DFT results

compound	space group	case	observed	theory	remark	result
potassium aluminum indium oxide K₂AlInO₄	P2/m	-	-	PBEsol	-	elastic Debye temperature 517.0 K
In₂Pd₃Zn intermetallic	P4/mmm	-	-	PBEsol	-	resistivity at 300 K 11.4 μΩ cm
rock salt ScS	-	uniaxially strained by -0.75% along [001]	unstrained ScS (Fm-3m): volume = 17.23 Å³/atom (diffraction)	M06-SX	-	volume 17.5 Å³ per atom
hcp Au	-	uniaxially strained by -0.5% along [112̄0]	-	r2SCAN	-	lowest optical phonon at the zone centre (negative if imaginary) 32.91 cm⁻¹
hafnium titanium phosphide HfTiP	P6̄2m	-	-	LDA	-	energy of formation -1.22 eV per atom
potassium cadmium fluoride K₂CdF₆	Fm3̄m	lattice fixed to that of Rb₂CdF₆	-	HSE06	doubtful: a missing or small moment may come from starting with too little spin, or none	density of states within about 0.2 eV of the Fermi level 0.935 states/eV per atom
V₂MoCr intermetallic	F4̄3m	-	-	HSE06	-	energy of formation 0.20 eV per atom
strontium rhodium cobalt arsenide SrRhCoAs₂	I4̄m2	-	-	SOGGA	-	density of states within about 0.4 eV of the Fermi level 0.750 states/eV per atom
tantalum phosphide TaP	I4₁md	-	-	LDA	-	volume 15.2 Å³ per atom
HfTiNS	P6₃mc	-	-	PBEsol	-	bulk modulus 194 GPa
MgCdSeS	Pmm2	under biaxial strain of -2.25% in the (001) plane	-	r2SCAN	-	lowest optical phonon at the zone centre (negative if imaginary) 37.41 cm⁻¹
Ga₃AlAs₂Sb₂	P3m1	under biaxial strain of -1% in the (112̄0) plane	-	optPBE-vdW	without LO-TO splitting	top optical phonon 341 cm⁻¹
Ti₂HfSn intermetallic	Cmcm	-	-	optPBE-vdW	-	volume 19.3 Å³ per atom
Mn₂FeSn₃ intermetallic	Cmmm	-	-	r2SCAN	doubtful	lowest optical phonon at the zone centre (negative if imaginary) 84.42 cm⁻¹
niobium tungsten ruthenium carbide Nb₂W₂RuC₅	P3m1	-	-	PBEsol	-	elastic constant C33 811.3 GPa; elastic constant C44 168.8 GPa; Poisson's ratio (Hill average) 0.269; longitudinal speed of sound in a polycrystal 7.252 km/s; transverse speed of sound in a polycrystal 4.077 km/s; elastic Debye temperature 616.0 K
PbRuTeO₆	P312	pressurized to 2.5 GPa	-	PBEsol	-	lowest optical phonon at the zone centre (negative if imaginary) 88.95 cm⁻¹